First-principles data

vdW-DF3-opt2 gives Bi2OS2 (P4/nmm, no. 129) a mean atomic volume of 22 A^3/atom.

r²SCAN predicts that KGeAs(10-10) (P6_3mc, no. 186) has an E_surf of 0.5 J m⁻².

GGA-PBEsol predicts that the (103) surface of LaIr2Si2 (I4/mmm) has a work function of 3.9 eV.

r²SCAN predicts that interstitial P in MoRu7 (P-6m2) has a binding energy of a single interstitial P atom of -2.33 eV, a ΔV on adding one P atom of 17.8 Å³ and a change in the cell's net magnetic moment due to a single phosphorus interstitial of 0.00 Bohr magnetons.

r²SCAN predicts that the (120) surface of Li3AsO4 (Pmn21) has an E_surf of 0.6 J m⁻².

r²SCAN gives CuPdO2 (Pmna, no. 53) a G of 41 GPa and a modulus of elasticity in tension of 115 GPa.

r²SCAN predicts that Sr2GaIrO6 (C2/m, no. 12) (remark: the magnetic order is undecided) has a highest magnetic moment on any atom of 0.81 Bohr magnetons, a saturation magnetisation μ_0M_s of 0.20 T, an absolute DOS spin polarization at EF of 100 % and an energy advantage of parallel spin alignment over the best alternative arrangement of 0.0 meV per magnetic atom.

r2SCANh gives PbTi7(CO3)16 (P-1) a calculated band gap Eg of 3.1 eV.

r²SCAN predicts that Hf at infinite dilution in NbB3 (C2/c, no. 15) has a dilute heat of solution of Hf of -3.18 eV, a solution energy of Hf referenced to its chemical potential at saturation of 0.03 eV and a Hf impurity relaxation volume Ω_rel of 1.9 Å³.

r2SCAN+rVV10 predicts that tetragonal sodium thioantimonate (P-42_1c, no. 114) has a mean atomic volume of 23 A^3/atom. Measurements on Na3SbS4 (P-421c) find a volume of 23.39 Å³/atom (diffraction).

r²SCAN gives La2Y2O (P4/mmm, no. 123) a G of 32 GPa and a modulus of elasticity in tension of 79 GPa.

r2SCAN+rVV10 gives Pd4AuIn (P4/mmm, no. 123) a G of 40 GPa and a modulus of elasticity in tension of 111 GPa.

r2SCAN+rVV10 predicts that cadmium cyanamide (CdCN2) (R-3m, no. 166) has a G of 21 GPa and a modulus of elasticity in tension of 59 GPa.

r²SCAN gives B in an interstitial position in Zr5NbC5 (C2/m, no. 12) a binding energy of a single interstitial B atom of 1.30 eV, a ΔV on adding one B atom of 3.8 Å³ and a change in the cell's net magnetic moment due to a single boron interstitial of 0.00 Bohr magnetons.

r²SCAN predicts that TaV5C4 (C2/m, no. 12) has a G of 121 GPa and a modulus of elasticity in tension of 312 GPa.

r²SCAN gives L21 Co2NbGa an rms Fermi velocity of 4.88 10⁵ m/s, a plasma frequency ωp along a of 3.07 eV, a ħω_p,b of 3.07 eV and an intraband plasma frequency for c-axis polarisation of 3.07 eV.

r2SCAN+rVV10 gives half-Heusler TiPdSn (F-43m, no. 216) a formation energy per atom of -0.6 eV/atom.

r2SCAN+rVV10 predicts that Ca5ZnO6 (C2) has a bulk modulus B0 of 119 GPa.

r²SCAN gives Cd2SiO4 (R-3) a formation energy per atom of -2.0 eV/atom.

r²SCAN predicts that Y4C7 (P2_1/c, no. 14) has a Wulff shape elongation of 1.68, a flatness of the crystal's equilibrium form of 1.13, a proportion of the equilibrium particle surface occupied by the dominant facet type of 32 %, an average surface energy γ_avg of the Wulff particle of 1.236 J m⁻², a formation energy ΔEf for a 5 nm crystallite of -0.293 eV/atom and a Wadell sphericity of the Wulff polyhedron of 0.87.

r2SCAN+D4 gives AgBi2F12 (P-1, no. 2) a mass per unit volume of 5.70 g/cm^3 and a decomposition energy (negative if stable) of -15 meV/atom.

r2SCAN+U gives the (10-12) surface of LaFeTeO6 (P-31c) (remark: with the H2O split) a cation-site H2O adsorption energy of -1.35 eV and a cation-site adsorption energy of H2O relative to that of NH3 of -0.12 eV.

r²SCAN predicts that the (10-10) surface of Zr5NiGe3 (P63/mcm) (no spin) has an E_surf of 1.5 J m⁻².

band alignment (HSE06, as a correction to r2SCAN+rVV10) gives a (110) slab of bismuth tetratitanate (Bi2Ti4O11) (C2/m, no. 12) a height of the HSE06 conduction band edge above the water reduction level at pH 7 of 0.72 eV, a band-edge overpotential for oxygen evolution χ(O₂) at pH 7 (HSE06) of 1.63 eV and a lower of the HER and OER driving forces at pH 7 for the most stable facet (HSE06) of 0.72 eV.

r²SCAN predicts that the (100) surface of A15 Zr3Au (Pm-3n) has an E_surf of 1.9 J m⁻².

RPBE predicts that L21 Fe2TiAl(100) has a H adsorption energy (RPBE) of -0.49 eV.

r²SCAN gives Sc2RhGa8(112) (P4/mmm, no. 123) a work function of 4.2 eV.

r2SCAN+rVV10 predicts that Zr5Sb3 (P6_3/mcm, no. 193) has a formation energy per atom of -0.8 eV/atom.

r²SCAN gives NaCaLuF6 (P3) an electronic part of the relative permittivity at the r²SCAN level of 2.31.

r²SCAN predicts that DyPdCd2(112) (Cmcm, no. 63) has an E_surf of 1.1 J m⁻².

HSE06 with spin-orbit coupling predicts that ordered Sn0.75Ge0.25Te (R3m, no. 160) has a HSE06+SOC band gap of 0.18 eV, a valence-band-edge spin splitting calculated with HSE06 of 16 meV, a linear-in-k spin-splitting parameter of the valence band edge from HSE06 of 0.42 eV Å, a Rashba contribution to the spin texture at the valence band edge (HSE06) of 0.00 %, a HSE06 spin splitting at the conduction band minimum of 34 meV and a linear-in-k spin-splitting parameter of the conduction band edge from HSE06 of 0.94 eV Å.

r²SCAN gives Sc3Fe7B2 (R-3m) an energy cost of the most favourable interchange of two atoms of different species of 2.25 eV.